| compound | space group | system | lab value | theory | remark | result |
|---|---|---|---|---|---|---|
| rutile-type ZrO2 | - | F substitutional on O (F_O), 1 in every 16 substituted | - | DFT-PBEsol | - | a 4.878 Å; c lattice constant 3.247 Å; average bond length at the dopant site (3 nearest neighbors) 2.278 Å; relative variation of the volume per atom 1.118 % |
| HfO2 | P-3m1 | two-dimensional (2D) nanosheet, 2-layer slab | bulk HfO2 (monoclinic, P21/c): smallest direct gap = 5.61 eV (powder, 300 K, diffuse reflectance) | LDA (VWN) | - | calculated Eg (direct) 4.804 eV |
| CuI | P3m1 | - | CuI (F-43m): band gap = 3.0 eV (approximate) | PBE+D3 | - | calculated Eg (direct) 1.794 eV |
| monoclinic Nb6C5 (110) surface | - | 9.1 Å thick film | - | DFT-PBEsol | doubtful: it includes the strain energy of another functional's geometry | specific surface energy 3.15 J m⁻² |
| Si2CGe | P3m1 | neutral H interstitial, 32-atom cell | - | GFN1-xTB (tight binding) | - | N(E) within ~0.4 eV of EF 0.099 states/eV per atom |
| Ti2WSi2Ge4 | C2 | - | - | DFT-PBEsol | - | N(E) within ~0.4 eV of EF 0.329 states/eV per atom; ΔH_mix relative to Ti2WGe6 (C222) and Ti2WSi6 (C222) 22.11 meV/atom |
| MgCuAl2 | - | (001) slab, roughly 14 angstroms thick | - | DFT-PBEsol | - | a 3.955 Å; b-axis length 9.220 Å; mean distance to the closest neighbouring atom 2.526 Å; z_max − z_min of the atomic positions 13.38 Å |
| Ba2ZrPbO6 | I4/m | N substitutional on O (N_O) (4-fold site), doped with 16.7% nitrogen | - | DFT-r2SCAN | - | a 6.040 Å; c lattice constant 8.562 Å; average bond length at the dopant site (2 nearest neighbors) 2.178 Å; relative variation of the volume per atom 2.357 % |
| CdGePAs | R3m | Si substitutional on As (Si_As), 1 in every 7 substituted | - | PET-OMat-S (machine-learned potential) | - | energy of substitution 0.97 eV |
| B1 ZnO (110) surface | - | 12.1 Å thick film | - | PBEsol+D3(BJ) | - | specific surface energy 2.46 J m⁻² |
| TaWS4 | P-3m1 | N substitutional on S (N_S) (site 4 of 4), 1 in every 24 substituted | - | vdW-DF-C09 | - | N(E) within ~0.4 eV of EF 0.330 states/eV per atom |
| WGeSi | I4mm | (110) surface, 4.6 Å film | - | DFT-PBEsol | doubtful | N(E) within ~0.2 eV of EF 0.879 states/eV per atom |
| WNi (110) surface | P4/mmm | 9.4 Å thick film | - | DFT-PBE | doubtful: it includes the strain energy of another functional's geometry | specific surface energy 2.81 J m⁻² |
| ordered Hf0.75Ti0.25N | Pm-3m | - | - | DFT-PBE | - | a 4.486 Å |
| ScAlO3 | R3c | - | ScAlO3 (perovskite, Pnma): shear modulus = 140 GPa (isotropic aggregate) | DFT-PBEsol | - | directional harmonic mean hole mass ⟨1/mh*⟩⁻¹ 1.085 m0; GH 103.3 GPa; VRH-averaged elastic modulus E 262.3 GPa; highest Γ-point phonon frequency of the simulation cell 697.2 1/cm; ΔH_mix relative to Sc2O3 (R-3c) and Al2O3 (R-3c) 29.21 meV/atom; ν_VRH 0.270 |
| Ge3Sn | P-3m1 | (10-10) surface, 7.2 Å film, hydrogen-capped | - | DFT-PBE | doubtful: it includes the strain energy of another functional's geometry | surface energy referenced to the bulk and molecular H2 0.328 J m⁻² |
| BP | - | (110) slab, ~8 Å thick, outermost P replaced by Sb | - | PBE+D3 | - | vacuum work function 4.17 eV |
| 2H-Au (0001) surface | - | 21.9 Å thick film | - | DFT-PBE | - | mean distance to the closest neighbouring atom 2.922 Å; slab thickness between the outermost nuclei 19.50 Å; smallest interatomic separation 2.922 Å |
| Fe2CoNi | Cm | (010) surface, 6.3 Å film | - | DFT (LDA) | - | magnetic moment per atom 1.98 Bohr magnetons per atom |
| Co2Ni3 (001) surface | Immm | 18.4 Å thick film | - | DFT-PBEsol | - | mean distance to the closest neighbouring atom 2.401 Å; slab thickness between the outermost nuclei 16.93 Å; smallest interatomic separation 2.353 Å |
| MgAgAs-type LuAuSn (110) surface | - | 11.8 Å thick film | - | DFT-r2SCAN | doubtful: it includes the strain energy of another functional's geometry | specific surface energy 1.39 J m⁻² |
| Pb2SnS2Se (11-20) surface | P3m1 | 6.4 Å thick film | - | WC | - | valence band maximum below the vacuum level 4.35 eV |
| CdI2-type FeI2 | - | neutral Fe vacancy (V_Fe), calculated in a cell of 24 atoms | - | r²SCAN+rVV10 | - | N(E) within ~0.4 eV of EF 0.674 states/eV per atom; spin polarization P close to the Fermi level -20.22 %; net spin magnetization integrated over the cell 2.535 μ_B; largest on-site spin moment 3.677 μ_B |
| ordered Sn0.75Si0.25S2 | C2 | - | - | PET-OMAD-S (machine-learned potential) | - | E_form -0.41 eV atom⁻¹ |